DFT results

formula, symmetry, case, method, result, lab value
TaNbC2, R-3m, "neutral vacancy on the Nb sublattice, relative to the pure elements, supercell of 28 atoms", DFT-PBEsol, formation energy E_f 4.48 eV, -
cubic LuH2, -, "(1 1 1)-oriented surface, d_slab = 14.5 Å", r²SCAN+D3(BJ), work function Φ 2.87 eV, -
NaLiNb2O6, R3, "Ru substitutional on Nb (site 2 of 2), on 1 of 8 sublattice sites", DFT-PBE, cell spin magnetic moment 3 μ_B, -
MgZn3O4, Pm-3m, -, RPBE, calculated E_gap 1.15 eV, "Mg0.25Zn0.75O (alloy, wurtzite, P63mc): band gap = 3.8 eV (film, 300 K, optical absorption)"